VLiSi₂O₆ clinopyroxene (#15); r2SCAN+U+rVV10; formation energy from the elements -2.88 eV atom⁻¹
Co2Sn3Se3 (R-3), (10-11) surface, no spin; r²SCAN (remark: may be polar); surface formation energy 0.84 J/m2
C4N4Te (P212121), (110) surface; r2SCAN+rVV10; surface formation energy 0.19 J/m2
insizwaite (platinum dibismuthide), (1 1 0) facet; r²SCAN; surface formation energy 0.70 J/m2
orthorhombic CdCa₂As₂ (#36); HSE06+D3; volume 23.8 Å³/atom [expt.: volume 25.44 Å³/atom (296 K, diffraction)]
LiNbO3-type magnesium metastannate, (011̄5) facet; r²SCAN (remark: may be polar); surface formation energy 1.93 J/m2
Na3OBr (Pm-3m); AFQMC on cohesion (with the RPA's size correction); cohesive energy from auxiliary-field quantum Monte Carlo 3.097 eV atom⁻¹; relative correlation contribution to the cohesive energy 37 %
ScIn(BO3)2 (R-3); r²SCAN; volume 10.2 Å³/atom
RbNi2In9 (P6/mmm), (30-31) surface, no spin; r²SCAN; surface formation energy 0.59 J/m2
cubic CoGa₂O₄ (cobalt gallate) (#227); PBEsol+DMFT at 600 K; smaller of the magnetic-ion shares of the valence and conduction band edge states in DMFT, taken as 0 when no gap exists or a wide band sets it 0.00 %
MnSnO3 (R3c); r²SCAN; formation energy from the elements -1.86 eV atom⁻¹
rhombohedral Al₂Fe₁₅Nd₂ (#166); r²SCAN (remark: 4f moments left out); energy of antiparallel relative to parallel spins with identical cell and atomic positions 111.0 meV per magnetic atom; change in ferromagnetic stabilization energy per 1% increase in volume 0.71 meV per magnetic atom; local moment size ratio m_FM/m_AFM 1.04; volume expansion with ferromagnetically aligned spins relative to antiferromagnetically aligned spins 0.53 %
Cd2ZnSe3 (Imm2); HSE; computed VBM–CBM gap 1.67 eV [expt.: Cd2ZnSe3 (alloy, P63mc): band gap 1.99 eV (295 K, photoluminescence)]
tetragonal NbMgH₄ (#123); r²SCAN; density 4.16 g/cc; ΔE vs. competing phases 65 meV atom⁻¹; atomization energy per atom 3.15 eV atom⁻¹; DOS at the Fermi level 0.11 per eV per atom
Y2Al (Pnma), no spin; r²SCAN; formation energy from the elements -0.34 eV atom⁻¹
orthorhombic In₅Ni (#51), (1 1 1) facet, NSP calculation; r²SCAN; surface formation energy 0.52 J/m2